Calculated properties

HSE06 gives monoclinic Cd2Zn2Se3Te in Pm (under +6.75% shear between [001] and [010]) (remark: without LO-TO splitting) a highest Γ-point phonon frequency of 204 cm^-1.
r2SCAN predicts that PbCdSTe in R3m has a harmonic mean of the directional hole effective masses of 0.521 m₀.
r2SCAN predicts that tetragonal MoFe2ScN in P4/mmm (in the MoFe2GaN lattice) has an average nearest-neighbour interatomic distance of 2.091 Å and an avg. NN distance at the Sc site (12 neighbors) of 2.761 Å.
HSE06+BSE gives monoclinic SrIn2O4 in P21/m a refractive index at 589 nm including excitonic effects of 2.077.
HSE06 gives cubic Mg2Si in Fm-3m a mean atomic volume of 21.2 A^3/atom. As measured, it has a volume of 21.34 Å³/atom (diffraction).
HSE06 gives L12 PdCu3 in Pm-3m (at 1.5 GPa) a wavenumber of the lowest-lying optical phonon at the Brillouin zone centre (negative if imaginary) of 145.8 cm^-1.
HSE06 predicts that tetragonal Ga4P2AsSb in P-4m2 has a theoretical electronic band gap of 1.31 eV.
PBEsol predicts that monoclinic Ca4Si2Se7S in Pm (remark: without LO-TO splitting) has a highest Γ-point phonon frequency of 474 cm^-1.
HSE06 predicts that TaMoRu3Ir3 in P-6m2 has a DOS within ~0.2 eV of EF of 0.409 states/eV per atom.
r2SCAN predicts that rhombohedral Nb2Ru3Co in R-3m has a mean atomic volume of 14.7 A^3/atom.
revTPSS predicts that CoPS in Pmn21 (+2% uniaxial strain along [100], other dimensions held) has an E_strain of 4.521 meV atom⁻¹ and a uniaxial stress (tension positive) of 5.476 GPa.
r2SCAN+SOC gives Au2Zn in Cmc21 (on the lattice of Au2Al) a DOS within ~0.2 eV of EF of 0.315 states/eV per atom.
SevenNet-0 (machine-learned potential) predicts that hexagonal Hf2NSe in P63/mmc has a ΔHf of -1.48 eV per atom.
HSE06 predicts that Ca5VO6 in C2/m (+2% uniaxial strain along [010]) (remark: not the ground state) has a theoretical electronic band gap of 2.78 eV.
PET-OMat-S (machine-learned potential) gives Ga3SnCN3 in Pm (remark: without LO-TO splitting) a highest Γ-point phonon frequency of 703 cm^-1.
HISS gives orthorhombic Ag2GeS2Te in Cmc21 (under +4.5% shear between [010] and [001]) a theoretical electronic band gap of 1.93 eV.